Calculations on wurtzite InSb with DFT-PBEsol yield a unit-cell edge length a of 4.600 Å, a lattice parameter c of 7.567 Å, a crystallographic density D_x of 5.666 g/cc, an average nearest-neighbor distance ⟨d_NN⟩ of 2.822 Å and a shortest interatomic distance of 2.822 Å. As measured, InSb (F-43m) has a density of 5.77 g/cm³ (300 K). As measured, InSb (P63mc) has a = 4.571, c = 7.522 Å (nanostructure, X-ray diffraction).

With DFT (LDA), we obtain for a (101̄0)-oriented slab of NiFe₂ (~10 Å thick ({211} of the parent cubic lattice), outermost Fe replaced by Ru) a total magnetic moment per atom of 1.2 μB/atom.

Calculations on Si substituting for Al in a sheet of AlBP2 (1 in 8) with DFT-PBE yield a calculated largest gap near E_F of 1.317 eV and a calculated HOMO-LUMO gap of 0.094 eV.

With DFT-PBEsol, we obtain for AlGaAsP (space group Cm, no. 8) a volume per atom of 21 Å³ per atom.

Calculations on strontium incorporated on the scandium sublattice (SrSc) in Cu₂ScN₂Cl (space group P6̄m2, no. 187) (1-in-4 replacement) with vdW-DF-cx (remark: doubtful: it includes the strain energy of another functional's geometry) yield a substitution energy of 3.5 eV.

Calculations on Cl substituting for S (next to 3 W) in MoWS4 (space group P-6m2) (1 in 16) with HSE03 yield a calculated largest gap near E_F of 0.746 eV, a calculated HOMO-LUMO gap of 0.000 eV, a M_tot per cell of 0.993 μB and a maximum local spin moment of 0.190 μB. When undoped MoWS4 (alloy, P63/mmc) is measured, the band gap is 1.4 eV (photoluminescence at ambient conditions).

Calculations on NiCo₅Mg₁₂ (space group C222, no. 21) with DFT-PBEsol yield a calculated E_gap of 0.0 eV.

With PET-OMat-S (machine-learned potential), we obtain for CoNi2Si6 (space group Fmmm) a volume per atom of 13 Å³ per atom.